crystal; symmetry; case; functional; result; lab value
bcc aluminum; -; -; rSCAN; "electronic DOS in a window of about ±0.2 eV centered on the Fermi energy 0.395 states/eV per atom; direction-averaged Drude plasma frequency 13.68 eV; direction-averaged ρλ 4.573 10⁻¹⁶ Ω m²; energy relative to fcc 127.3 meV per atom"; Al (Fm-3m): plasma energy = 15.3 eV (Drude fit to optical data), product of resistivity and mean free path = 7.6 10⁻¹⁶ Ω m² (single crystal, by Fuchs' model, residual resistivity against thickness)
MgLaCu2; Fm-3m; (111) plane strained biaxially by +1.2%; PET-OMAD-S (machine-learned potential); volume per atom 20.0 Å^3/atom; -
LiN3 (lithium azide); C2/m; -; sX-LDA; calculated VBM–CBM gap 4.60 eV; -
SnGe; R-3m; +2% biaxial strain in the (0001) plane, other dimensions held; r²SCAN; "electronic DOS in a window of about ±0.2 eV centered on the Fermi energy 0.147 states/eV per atom; strain energy 7.566 meV per atom; mean in-plane stress σ_∥ (positive = tensile) 2.149 GPa"; -
Eu3Bi2; P-3m1; -; r²SCAN; enthalpy of formation -1.04 eV/atom; -
Ti4NbVSi4; P4/m; -; rMS-RPBEl; enthalpy of formation -0.72 eV/atom; -
LiLa2CuO2S2; P-4m2; -; r2SCAN+D4; volume per atom 16.9 Å^3/atom; -
Zr2Al; I4/mcm; -; PET-OMat-S (machine-learned potential); volume per atom 21.0 Å^3/atom; -
CrB-type yttrium monosilicide; Cmcm; (100) plane strained biaxially by +1.5%; HSE06; volume per atom 22.0 Å^3/atom; -
Mo2Au; Fmmm; -; HSE06; "electronic DOS in a window of about ±0.4 eV centered on the Fermi energy 0.577 states/eV per atom; highest Γ-point phonon frequency of the simulation cell 238.5 cm-1"; -
Pd2CuSn4; R-3m; at 4 GPa; r2SCAN+SOC; calculated VBM–CBM gap 0.00 eV; -
CeSnO4; P4/nmm; 2 + 2 superlattice; GGA-PBEsol; harmonic average of the effective mass of holes over crystal directions 1.324 m0; -